DFT results

| crystal | symmetry | case | theory | remark | result | observed |
|---|---|---|---|---|---|---|
| Zr$_8$Cr$_2$FePt | C222, no. 21 | - | DFT-PBEsol | - | enthalpy of formation -0.15 eV per atom | - |
| ordered Mg$_{0.4}$Zn$_{0.6}$S$_{0.8}$Se$_{0.2}$ | I$\bar{4}$m2, no. 119 | - | DFT-r2SCAN | - | lattice constant a 3.916 Å; c 27.90 Å | - |
| Bi$_3$SbSe$_3$Te$_3$ | Cm, no. 8 | lead at the bismuth position (Pb$_{\mathrm{Bi}}$) (site 2 of 3), 1 in every 9 substituted | r2SCAN+D3(BJ) | - | lattice constant a 7.314 Å; unit-cell parameter b 4.219 Å; c 20.41 Å; average distance from the impurity site to the 6 nearest atoms 3.153 Å; relative variation of the volume per atom -0.047 % | - |
| In2MnTeO8 | Cmmm | Mg substituting for In, 1 in 4 | DFT-PBEsol | - | substitutional energy -1.45 eV | - |
| Pd3ZnIn2 | P4/mmm | Cu substituting for Pd (next to 4 In, 6 Pd and 4 Zn), 1 in 12 | DFT-r2SCAN | doubtful | substitutional energy 1.05 eV | - |
| CsSn$_2$Br$_5$ | Fmmm, no. 69 | neutral bromine-site vacancy (V$_{\mathrm{Br}}$) (4-fold site), vs. pure elements, 32 atoms/cell | PET-OMat-S (machine-learned potential) | - | defect formation enthalpy ΔH$_f$ 2.35 eV | - |
| Hf$_4$CN$_3$ | P4/mmm, no. 123 | - | DFT-r2SCAN | - | lattice constant a 3.221 Å; c 9.110 Å; density ρ 13.49 g/cc; avg. NN distance r$_{NN}$ 2.253 Å; shortest interatomic distance 2.244 Å | - |
| (101)-oriented CaCu$_4$Zn$_4$ surface | I4/m, no. 87 | thickness t = 7.6 Å | PBEsol+D3(BJ) | doubtful: it includes the strain energy of another functional's geometry | surface formation energy 1.71 J/m^2 | - |
| La4Pt2Pd6Al7Ni | P-42m | far pair | DFT (LDA) | - | DOS near E$_F$ (about ±0.4 eV) 0.719 states/eV per atom | - |
| La$_2$CoGe$_2$ | C2/m, no. 12 | yttrium at the lanthanum position (Y$_{\mathrm{La}}$) (11-fold site), 1 in every 12 substituted | DFT-HSE06 | - | DOS near E$_F$ (about ±0.4 eV) 0.460 states/eV per atom | - |
| La2CoPtO6 | P21/c | Bi substituting for Co, 1 in 4 | DFT-r2SCAN | - | lattice constant a 5.596 Å; unit-cell parameter b 5.878 Å; c 9.775 Å; average distance from the impurity site to the 6 nearest atoms 2.254 Å; relative variation of the volume per atom 4.860 % | - |
| HfZr$_2$V$_2$N$_5$ | R$\bar{3}$m, no. 166 | neutral hafnium antisite on the zirconium site (Hf$_{\mathrm{Zr}}$), supercell of 40 atoms | DFT-r2SCAN | - | DOS near E$_F$ (about ±0.4 eV) 0.503 states/eV per atom; near-E$_F$ spin polarization 48.78 %; net spin magnetization integrated over the cell 15.02 Bohr magnetons; maximum atom-resolved spin moment 1.693 Bohr magnetons | - |
| VZnGa2 | I-4m2 | - | MVS | - | DOS near E$_F$ (about ±0.2 eV) 0.446 states/eV per atom; average band velocity magnitude at E$_F$ 4.095 10⁵ m/s | - |
| Mn$_2$Ga$_2$Se$_5$ | - | 2D sheet | DFT-PBEsol | not the ground state | WF 3.98 eV | - |
| MnAl12 | Im-3 | In substituting for Al, 1 in 24 | OFR2 | - | DOS near E$_F$ (about ±0.4 eV) 0.312 states/eV per atom | - |
| CuCrO$_2$ | Cmcm, no. 63 | cadmium at the copper position (Cd$_{\mathrm{Cu}}$), 1 in every 8 substituted | PBEsol+DMFT | - | maximum PM-phase persistent d-shell moment 2.870 Bohr magnetons; maximum instantaneous local moment of a d shell 3.026 Bohr magnetons | - |
| Ta$_5$MoN$_6$ | P31m, no. 157 | neutral hydrogen interstitial (H$_{\mathrm{i}}$), supercell of 36 atoms | BEEF-vdW | - | DOS near E$_F$ (about ±0.4 eV) 0.369 states/eV per atom | - |
| HfTi$_2$Co$_2$Li$_3$ | Ama2, no. 40 | - | DFT-PBEsol | - | average volume per atom 14.9 Å3/atom | - |
| Cs$_2$SnBr$_3$ClI$_2$ | Fmm2, no. 42 | - | SCAN+rVV10 | doubtful | directionally averaged hole effective mass (harmonic mean) 1.102 m₀ | - |
| (010)-oriented ordered Mg$_{0.4}$Zn$_{0.6}$S$_{0.2}$Se$_{0.8}$ surface | Cm, no. 8 | thickness t = 6.0 Å | HSEsol | - | theoretical energy gap 3.27 eV | - |
| PtN2 | Pa-3 | - | DD-r2SCANH | - | theoretical maximum gap around the Fermi energy 1.938 eV; theoretical energy gap between occupied and unoccupied states 1.938 eV | - |
| (001)-oriented NiCu$_2$Sn$_4$ surface | C2/m, no. 12 | thickness t = 10.3 Å | HSEsol | - | WF 4.41 eV | - |
| L12 TaCo3 | Pm-3m | - | EAM (force field) | - | average volume per atom 12.3 Å3/atom | volume 12.36 Å³/atom (diffraction) |
| Ir$_2$Ni$_3$ | R$\bar{3}$m, no. 166 | - | DFT-r2SCAN | - | DOS near E$_F$ (about ±0.2 eV) 1.078 states/eV per atom; near-E$_F$ spin polarization -37.43 %; maximum atom-resolved spin moment 0.924 Bohr magnetons | - |